Calculated properties

r²SCAN gives $\mathrm{V_{Ge}}^{0}$ in TaCuGe (space group Pnma, no. 62) (simulation box of 24 atoms) a DOS near E$_{F}$ (about ±0.4 eV) of 0.339 states/eV per atom. r²SCAN gives $\mathrm{V_{Sc}}^{0}$ (site 4 of 4) in YSc$_{4}$InN$_{6}$ (space group Pm, no. 6) (simulation box of 24 atoms) a mean radial shift ⟨Δr⟩ of the defect's first neighbours (negative if inward) of 0.132 Å and a maximum host-atom displacement of 0.145 Å. r2SCAN+SOC predicts that CdHg3Se2Te2 (space group R3m) (remark: doubtful: it includes the strain energy of another functional's geometry) has a heat of formation of -0.35 eV/atom. GGA-PBEsol gives the (001) surface plane of Ba$_{2}$In$_{2}$O$_{5}$ (barium indium oxide) (space group C2/m, no. 12) (slab thickness = 5.9 Å) an electron affinity χ of 3.88 eV. r2SCAN+D3(BJ) predicts that an ultrathin sheet of WMoVSe$_{6}$ (space group Cm, no. 8) (1-layer-thick film) has an average nearest-neighbour interatomic distance of 2.502 Å, a distance between the outermost atomic planes of 3.391 Å, a lattice constant a of 3.303 Å and a lattice parameter b of 17.24 Å. r²SCAN predicts that the (100) surface of Pt3Si (space group Pnma) (13.8 Å film) has a DOS near E$_{F}$ (about ±0.2 eV) of 0.394 states/eV per atom. HSE gives Au5AgZn4 (space group P4/mmm) (remark: doubtful: it includes the strain energy of another functional's geometry) a heat of formation of -0.22 eV/atom. GGA-PBEsol gives Sn substituting for Bi in Y4Bi3 (space group I-43d) (1 in 12) a substitution energy E$_{sub}$ of 0.01 eV. r²SCAN predicts that the (11-20) surface plane of NiCuAl$_{3}$ (space group R3m, no. 160) (slab thickness = 4.2 Å) has a work function φ of 4.50 eV. HSE predicts that Ag2CdGeTe4 (space group I-4) has an average volume per atom of 32.5 Å³/atom. HSE06@PBE predicts that N substituting for O (site 6 of 8) in SnO2 (space group P1) (6.25% N) has a calculated maximum gap around the Fermi energy of 3.094 eV, a calculated gap between the highest occupied and lowest unoccupied levels of 3.094 eV and a net spin magnetic moment per cell of 1 μB. Experimentally, undoped SnO2 (P42/mnm) has a band gap of 3.6 eV (300 K, optical). optB88-vdW predicts that the (11-20) surface of Pt2NiCu5 (space group R3m) (5.3 Å film) (remark: doubtful: it includes the strain energy of another functional's geometry) has a surface formation energy of 2.13 J m-2. PET-OMAD-S (machine-learned potential) predicts that Zr4TiIn3 (space group I4/mmm) has a heat of formation of -0.31 eV/atom. r2SCAN+D3(BJ) predicts that $\mathrm{V_{Sc}}^{0}$ (site 1 of 2) in Y$_{4}$Sc$_{3}$InN$_{8}$ (space group P2/m, no. 10) (32-atom supercell, elemental reference states) has a defect formation enthalpy ΔH$_{f}$ of 10.56 eV. GGA-PBEsol predicts that $\mathrm{V_{Sc}}^{0}$ in Ba$_{3}$Sc$_{2}$TaO$_{9}$ (space group P-3m1, no. 164) (simulation box of 30 atoms) has a DOS near E$_{F}$ (about ±0.4 eV) of 0.880 states/eV per atom. r2SCAN+rVV10 gives Ti$_{2}$TaSn (space group P4/mmm, no. 123) a DOS near E$_{F}$ (about ±0.2 eV) of 0.635 states/eV per atom and a Fermi-surface average of v$_{F}$ of 3.867 10⁵ m/s. HSE gives $\mathrm{C_{i}}^{0}$ in TiCo$_{2}$NiSi$_{2}$ (space group P2$_{1}$/m, no. 11) (24-atom supercell, elemental reference states) (remark: doubtful: it includes the strain energy of another functional's geometry) a defect formation enthalpy ΔH$_{f}$ of 0.80 eV. LDA gives the (100) surface plane of V$_{8}$Mo (space group I4/mmm, no. 139) (slab thickness = 4.5 Å) a DOS near E$_{F}$ (about ±0.2 eV) of 0.980 states/eV per atom. r2SCAN+D3(BJ) predicts that $\mathrm{Zr_{Ag}}$ in delafossite silver indium oxide (1-in-16 replacement) (remark: doubtful: it includes the strain energy of another functional's geometry) has a substitution energy E$_{sub}$ of -1.57 eV. HSE06+D3(BJ) gives an ultrathin sheet of HfTiVSe$_{6}$ (space group Cm, no. 8) (1-layer-thick film) a DOS near E$_{F}$ (about ±0.2 eV) of 0.168 states/eV per atom, a degree of spin polarisation around E$_{F}$ of 33.22 % and a highest spin moment of any atom of 1.718 μB. r2SCAN+D3(BJ) gives Zr2PtS6 (space group C2/m) a lattice constant a of 6.171 Å, a lattice parameter b of 10.69 Å, a unit-cell parameter c of 5.962 Å, a density of 4.813 g cm⁻³, an average nearest-neighbour interatomic distance of 2.457 Å and a mean Pt–neighbor distance (6 nearest neighbors) of 2.429 Å. PBEsol+SOC predicts that Mn substituting for Cu in delafossite YCuO2 (space group R-3m) (1 in 7) has a net spin magnetic moment per cell of 3.999 μB, a highest spin moment of any atom of 3.802 μB and a magnitude of the largest atomic orbital magnetic moment of 0.001 μB. mTASK gives Ag$_{3}$Cu (space group P4/nmm, no. 129) a DOS near E$_{F}$ (about ±0.2 eV) of 0.253 states/eV per atom. MACE-MPA-0 (machine-learned potential) predicts that $\mathrm{C_{i}}^{0}$ in TaRu$_{2}$Pt (space group P4/mmm, no. 123) (32-atom supercell, elemental reference states) has a defect formation enthalpy ΔH$_{f}$ of 1.17 eV. LDA predicts that NaTaBr$_{6}$ (space group C2/m, no. 12) (remark: doubtful) has a hole eff. mass (directional harmonic avg.) of 2.179 mₑ. LDA predicts that the (010) surface plane of ordered InP$_{0.5}$As$_{0.5}$ (space group Cm, no. 8) (slab thickness = 6.3 Å) has an ionization potential of 5.22 eV. HSE predicts that Sr2Cu2ZrSe5 (space group C2/m) has a calculated maximum gap around the Fermi energy of 0.675 eV and a calculated gap between the highest occupied and lowest unoccupied levels of 0.675 eV. SOGGA predicts that a (110)-oriented slab of TiTa$_{2}$Ru$_{4}$Al (≈9 Å thick, Al → Ir substitution at the outermost Al sites) has a DOS near E$_{F}$ (about ±0.2 eV) of 0.728 states/eV per atom. r²SCAN gives $\mathrm{O_{N}}$ (next to 4 Hf and 2 Zr) in Hf$_{2}$ZrTiN$_{4}$ (space group P4/mmm, no. 123) (1-in-16 replacement) a substitution energy E$_{sub}$ of -1.02 eV. LDA gives the (11-20) surface of Pb3Sn2STe4 (space group R3m) (6.7 Å film) an electron affinity χ of 4.14 eV. SOGGA gives HfRhCuZn (space group F-43m, no. 216) a DOS near E$_{F}$ (about ±0.2 eV) of 0.652 states/eV per atom and a Fermi-surface average of v$_{F}$ of 4.632 10⁵ m/s. r²SCAN gives the (100) surface plane of Ni$_{5}$In (space group Cmmm, no. 65) (slab thickness = 5.5 Å) (remark: doubtful) a surface formation energy of 2.00 J m-2.